Simulation summary

| compound | space group | case | measured | functional | result |
|---|---|---|---|---|---|
| yttrium aluminum nitride Y2AlN3 | No. 146 | - | - | GGA-PBEsol | average electron effective mass 0.31 m_e |
| iridium | - | external pressure of 15 GPa | Ir (Fm-3m) at ambient pressure: volume 14.15 Å³/atom (diffraction) | PET-OMAD-S (machine-learned potential) | average volume per atom 13.5 Å3/atom |